Pb5S2I6 (C2/m) | PBE0 | theoretical minimum direct energy gap: 3.21 eV; vs observed: optical gap 2.0 eV (approximate value, reflection spectra)
rutile magnesium fluoride (P4_2/mnm) | DFT-PBEsol | theoretical minimum direct energy gap: 6.89 eV; vs observed: band gap 12.4 eV (reflectance)
Nowotny–Juza lithium zinc nitride | B3LYP | theoretical minimum direct energy gap: 2.14 eV; vs observed: band gap 1.91 eV (at an unstated temperature)
CsCl-type CsBr (Pm-3m), on the r2SCAN+rVV10 structure | DD-RSH-CAM with spin-orbit coupling | theoretical minimum direct energy gap: 7.32 eV; vs observed: band gap 7.3 eV (CsCl type, mostly low-temperature values)
cubic zirconium dioxide | PBE+D3 | theoretical minimum direct energy gap: 3.81 eV; vs observed: ZrO2 (monoclinic, P21/c): smallest direct gap 5.3 eV (electron energy loss spectroscopy)
chromite (FeCr2O4) | revTPSS | theoretical minimum direct energy gap: 0.50 eV; vs observed: FeCr2O4 (Fddd): band gap 2.5 eV (single crystal, 10 K, optical conductivity onset from reflectivity)
K3Ta2AsSe11 (Cc), on the r2SCAN+rVV10 structure | CAM-B3LYP | theoretical minimum direct energy gap: 4.68 eV
K2Sn2S5 (C2/c), on the r2SCAN+rVV10 structure | LAK | theoretical minimum direct energy gap: 2.47 eV